Simulation summary

At the revPBE level, LuNi2B2C in I4/mmm shows a single-crystal elastic constant C33 of 300 GPa, a single-crystal elastic constant C44 of 54.4 GPa and a single-crystal elastic constant C66 of 133 GPa. As measured, it has a C33 of 306.8 GPa (77 K, ultrasonic phase method), a C44 of 59.7 GPa (77 K, ultrasonic phase method) and a C66 of 157.1 GPa (77 K, ultrasonic phase method).
According to r2SCAN0, rock-salt rubidium bromide has a single-crystal elastic constant C33 of 34.8 GPa, a single-crystal elastic constant C44 of 4.1 GPa and a single-crystal elastic constant C66 of 4.1 GPa. Experiment gives it a C44 of 3.802 GPa (fcc, single crystal, 300 K, adiabatic, ultrasonic).
At the BLYP level, CeRhIn5 in P4/mmm shows a single-crystal elastic constant C33 of 87.4 GPa, a single-crystal elastic constant C44 of 27.5 GPa and a single-crystal elastic constant C66 of 27.8 GPa. Experimentally, it has a C33 of 141.4 GPa (tetragonal HoCoGa5 type, single crystal, 300 K, resonant ultrasound spectroscopy), a C44 of 43.4 GPa (tetragonal HoCoGa5 type, single crystal, 300 K, resonant ultrasound spectroscopy) and a C66 of 41.8 GPa (tetragonal HoCoGa5 type, single crystal, 300 K, resonant ultrasound spectroscopy).
According to revPBE, β-brass (CuZn) in Pm-3m has a single-crystal elastic constant C33 of 112 GPa, a single-crystal elastic constant C44 of 81.4 GPa and a single-crystal elastic constant C66 of 81.4 GPa. When it is measured, the C44 is 82.4 GPa (298 K, adiabatic).
At the BEEF-vdW level, Ti2GeC MAX phase in P6_3/mmc shows a single-crystal elastic constant C33 of 290 GPa, a single-crystal elastic constant C44 of 119 GPa and a single-crystal elastic constant C66 of 104 GPa.
According to SCAN, rock-salt strontium telluride in Fm-3m has a single-crystal elastic constant C33 of 88.2 GPa, a single-crystal elastic constant C44 of 16.7 GPa and a single-crystal elastic constant C66 of 16.7 GPa.
According to r2SCANh, BeAl2O4 in Pnma has a single-crystal elastic constant C33 of 545 GPa, a single-crystal elastic constant C44 of 153 GPa and a single-crystal elastic constant C66 of 152 GPa.
At the revPBE level, rhombohedral bismuth shows a single-crystal elastic constant C33 of 19.3 GPa, a single-crystal elastic constant C44 of 6.7 GPa and a single-crystal elastic constant C66 of 19.5 GPa. Experiment gives it a C33 of 38.1 GPa (301 K), a C44 of 11.3 GPa (single crystal, 300 K) and a C66 of 19.41 GPa (290 K, ultrasonic pulse echo).
According to PBE+D3, cubic barium stannate in Pm-3m has a single-crystal elastic constant C33 of 267 GPa, a single-crystal elastic constant C44 of 92.7 GPa and a single-crystal elastic constant C66 of 92.7 GPa.
At the AM05 level, LiLuF4 (lithium lutetium fluoride) in I4_1/a shows a single-crystal elastic constant C33 of 164 GPa, a single-crystal elastic constant C44 of 39.4 GPa and a single-crystal elastic constant C66 of 22.3 GPa.
At the vdW-DF-cx level, zinc-blende HgSe in F-43m shows a single-crystal elastic constant C33 of 57.2 GPa, a single-crystal elastic constant C44 of 19.0 GPa and a single-crystal elastic constant C66 of 19.0 GPa. When it is measured, the C44 is 22 GPa (single crystal, 298 K).
At the revPBE level, L12 LiAl3 shows a single-crystal elastic constant C33 of 127 GPa, a single-crystal elastic constant C44 of 37.9 GPa and a single-crystal elastic constant C66 of 37.9 GPa.
According to RPBE, rutile tin dioxide has a single-crystal elastic constant C33 of 358 GPa, a single-crystal elastic constant C44 of 80.6 GPa and a single-crystal elastic constant C66 of 167 GPa. Measurements on it find a C33 of 449.6 GPa (single crystal), a C44 of 103.1 GPa (cassiterite (rutile structure), 298 K) and a C66 of 207 GPa (single crystal, ultrasonic pulse superposition).
According to DFT-PBEsol, cubic perovskite thallium manganese chloride in Pm-3m has a single-crystal elastic constant C33 of 68.9 GPa, a single-crystal elastic constant C44 of 17.4 GPa and a single-crystal elastic constant C66 of 17.4 GPa.
According to revTPSS, B2 cobalt aluminide has a single-crystal elastic constant C33 of 340 GPa, a single-crystal elastic constant C44 of 162 GPa and a single-crystal elastic constant C66 of 162 GPa.
According to revPBE+D3, CeRhAs in Pnma has a single-crystal elastic constant C33 of 231 GPa, a single-crystal elastic constant C44 of 61.4 GPa and a single-crystal elastic constant C66 of 52.5 GPa.
According to HSE06+D3, Zr2InC MAX phase has a single-crystal elastic constant C33 of 271 GPa, a single-crystal elastic constant C44 of 94.0 GPa and a single-crystal elastic constant C66 of 113 GPa.
At the vdW-DF3-opt2 level, rock-salt LaTe in Fm-3m shows a single-crystal elastic constant C33 of 157 GPa, a single-crystal elastic constant C44 of 7.8 GPa and a single-crystal elastic constant C66 of 7.8 GPa.
According to HSEsol, cubic sodium chlorate has a single-crystal elastic constant C33 of 54.0 GPa, a single-crystal elastic constant C44 of 13.0 GPa and a single-crystal elastic constant C66 of 13.0 GPa. As measured, NaClO3 (P213) has a C44 of 11.73 GPa (single crystal, 299 K).
At the PBE+D3 level, skutterudite LaRu4P12 shows a single-crystal elastic constant C33 of 313 GPa, a single-crystal elastic constant C44 of 107 GPa and a single-crystal elastic constant C66 of 107 GPa.
According to HSE06+D3, SmAlO3 in Pnma has a single-crystal elastic constant C33 of 426 GPa, a single-crystal elastic constant C44 of 158 GPa and a single-crystal elastic constant C66 of 155 GPa.
According to optB86b-vdW, filled skutterudite CeOs4P12 has a single-crystal elastic constant C33 of 348 GPa, a single-crystal elastic constant C44 of 118 GPa and a single-crystal elastic constant C66 of 118 GPa.
At the HSE06+D3 level, NaSi3BO8 in P-1 shows a single-crystal elastic constant C33 of 124 GPa, a single-crystal elastic constant C44 of 60.8 GPa and a single-crystal elastic constant C66 of 40.6 GPa.
At the r2SCAN+D4 level, cyanospinel potassium tetracyanomercurate shows a single-crystal elastic constant C33 of 22.4 GPa, a single-crystal elastic constant C44 of 1.8 GPa and a single-crystal elastic constant C66 of 1.8 GPa.
According to LAK, corundum-type Ti2O3 in R-3c has a single-crystal elastic constant C33 of 266 GPa, a single-crystal elastic constant C44 of 97.5 GPa and a single-crystal elastic constant C66 of 99.5 GPa.
At the r2SCANh level, gamma-copper(I) iodide shows a single-crystal elastic constant C33 of 53.8 GPa, a single-crystal elastic constant C44 of 22.2 GPa and a single-crystal elastic constant C66 of 22.2 GPa. In the lab, it shows a C44 of 18.2 GPa (sphalerite).
According to MS2, wurtzite cadmium selenide in P6_3mc has a single-crystal elastic constant C33 of 80.7 GPa, a single-crystal elastic constant C44 of 12.6 GPa and a single-crystal elastic constant C66 of 14.1 GPa. Measurements on CdSe (P63mc) find a C33 of 83.55 GPa (hexagonal, single crystal, 298 K), a C44 of 13.17 GPa (hexagonal, single crystal, constant electric field) and a C66 of 14.3 GPa.
According to DFT-PBEsol, α-ferric oxide has a single-crystal elastic constant C33 of 276 GPa, a single-crystal elastic constant C44 of 70.9 GPa and a single-crystal elastic constant C66 of 77.7 GPa. In experiments on it, the C33 is 299.2 GPa (single crystal, 298 K, ultrasonic), the C44 is 85 GPa (hematite, single crystal) and the C66 is 93.5 GPa (hematite, single crystal).
At the HSEsol level, MnWO4 (manganese tungstate) in P2/c shows a single-crystal elastic constant C33 of 284 GPa, a single-crystal elastic constant C44 of 68.4 GPa and a single-crystal elastic constant C66 of 35.6 GPa.
At the MS2 level, GaAs (gallium arsenide) shows a single-crystal elastic constant C33 of 114 GPa, a single-crystal elastic constant C44 of 60.6 GPa and a single-crystal elastic constant C66 of 60.6 GPa. Experimentally, it has a C44 of 59.4 GPa (at room temperature, on a single crystal).
At the rev-vdW-DF2 level, β-magnesium silicide shows a single-crystal elastic constant C33 of 116 GPa, a single-crystal elastic constant C44 of 45.4 GPa and a single-crystal elastic constant C66 of 45.4 GPa. As measured, it has a C44 of 46 GPa.
According to optB88-vdW, half-Heusler titanium nickel tin has a single-crystal elastic constant C33 of 220 GPa, a single-crystal elastic constant C44 of 65.0 GPa and a single-crystal elastic constant C66 of 65.0 GPa.